Computed values

## Co3Al in P-3m1
DFT-LDA results
magnetic moment: 0.00 μ_B/atom

## LiNi2F6 in P42nm
PBE+U results
magnetic moment: 0.56 μ_B/atom

## L12 triiron aluminide
WC results
magnetic moment: 1.71 μ_B/atom
experimental value: Fe3Al (Fm-3m): saturation moment per atom = 1.3 μB

## Mn2AgZn in P4/mmm
LDA (VWN) results
remark: not the ground state
magnetic moment: 1.72 μ_B/atom

## LiV2O4 spinel, +1.5% biaxial strain in the (001) plane
r²SCAN results
magnetic moment: 0.43 μ_B/atom

## rock-salt manganese(II) sulfide
GGA-PBE results
remark: not the ground state
magnetic moment: 2.20 μ_B/atom

## Mn3Sn in I4/mmm
GGA-PBEsol results
magnetic moment: 0.24 μ_B/atom

## MnFeCoSn in F-43m, on the lattice of MnFeCoGa
GGA-PBE results
magnetic moment: 1.01 μ_B/atom
experimental value: unstrained MnFeCoSn (alloy, F-43m): saturation moment per atom = 1.01 μB (SQUID magnetometry)